First-principles data

Formula	Space group	System	Theory	Remark	Mean atomic volume [Å³/atom]	experimental value
tetragonal BrI3K2Sn	I4mm, tetragonal	-	r2SCAN meta-GGA	-	47.7	-
tetragonal AsBaFHg	P4/nmm, tetragonal	at 4.5 GPa	N12-SX	-	21.6	-
orthorhombic MoSi4Ta2Ti	Pmm2, orthorhombic	-1% uniaxial strain along [010]	DFT-LDA	-	14.8	-
Ni7Pt2	P-62m	-	DFT (PBEsol)	-	11.8	-
ScBi2Se4	R-3m	-	GFN1-xTB (tight binding)	doubtful: it relaxed to a cell whose proportions differ from the given one's by over 8%	22.7	-
orthorhombic HgMgTe3Zn	Imm2, orthorhombic	-	MACE-MPA-0+D3(BJ) (machine-learned potential)	-	32.4	-
tetragonal Ba2O6ScSn	P4/mmm, tetragonal	P4/mmm order with 33% unlike pairs	DFT (PBEsol)	-	14.2	-
CoGeO3	R32	spins alternating (10-10) planes	r2SCAN meta-GGA	-	9.7	CoGeO3 (C2/c): volume 11.11 Å³/atom (diffraction)